First-principles data

Within r2SCAN+rVV10, the sodium lithium telluride NaLiTe [No. 62] is found to have an average volume per atom of 24.1 Å³/atom. Experimentally, NaLiTe (Pnma) has a volume of 25.07 Å³/atom (diffraction).